HSE06 gives GdYO3 [P3m1] (lattice parameters set to LaYO3 values) (remark: doubtful: the step to a band edge, which was taken from another method's bands, may not hold here) a computed E_g of 5.2 eV. r²SCAN gives SnGe4Si7 [Cm] an orientationally averaged effective hole mass (harmonic average) of 0.166 m_e. PBEsol gives TiFe2Co2Ni7 [P-4m2] (on the lattice of MnFe2Co2Ni7) an avg. NN distance r_NN of 2.447 angstrom and an average Ti-site bond length (12 nearest neighbors) of 2.502 angstrom. AM05 gives antiperovskite Mn3GaC (ferromagnetic (111) sheets with alternating magnetization) a net magnetic moment μ of 0.0 μB per atom. Experimentally, Mn3GaC (cubic perovskite, Pm-3m) has a saturation moment per atom of 0.852 μB (ferromagnetic cubic phase). r2SCAN+D3(BJ)-ATM predicts that TiSiC2 [R3m] (+0.8% axial strain in the [0001] direction) has a softest optical mode frequency at q = 0 (negative if unstable) of 178.2 1/cm. LDA predicts that TaVC2 [P-6m2] (+2% axial strain in the [0001] direction) has a volume of 10 Å^3/atom. PET-OMAD-S (machine-learned potential) predicts that C40 WSi2 has a volume of 13 Å^3/atom. When WSi2 (I4/mmm) is measured, the volume is 13.48 Å³/atom (diffraction). optB88-vdW gives HfMnCo [Imma] (remark: not the ground state) a density of states within about 0.2 eV of the Fermi energy of 1.140 states/eV per atom, an electron spin polarization in an energy window around E_F of -8.13 % and a max. atomic spin moment m_s of 0.805 Bohr magnetons. PBE+D3(BJ) predicts that Mo2S2SeTe [P3m1] (+2% uniaxial strain along [0001]) has an average lateral strain of -0.090 %. PBEsol gives WMoO6 [P4/mmm] (at 4 GPa) a unit-cell parameter a of 3.779 angstrom, a c-axis length of 7.557 angstrom, a ρ of 5.783 g/cm³, an avg. NN distance r_NN of 1.887 angstrom, a minimum first-shell distance around O of 1.884 angstrom and a largest O–ligand distance in the first coordination shell of 1.895 angstrom. PBE+U gives KFeHf2F11 [Cm] a volume of 16 Å^3/atom. PBE predicts that Sc3InGaN5 [Cm] has a conduction-band effective mass of 0.46 m_e. optB88-vdW predicts that GaAlAsP [Pm] (-1.5% axial strain in the [010] direction) has a computed E_g of 1.2 eV. PET-OMat-S (machine-learned potential) predicts that Nb2Si2Ge3C [Fmm2] has a volume of 18 Å^3/atom. r2SCAN+rVV10 gives MgCdZn2O4 [P4mm] a ρ of 5.558 g/cm³, an avg. NN distance r_NN of 2.026 angstrom, a unit-cell parameter a of 3.934 angstrom, a c-axis length of 6.400 angstrom and an average Zn-site bond length (4 nearest neighbors) of 2.032 angstrom. SCAN gives Ge2Ga2Se5 [P-3m1] a density of states within about 0.2 eV of the Fermi energy of 0.144 states/eV per atom.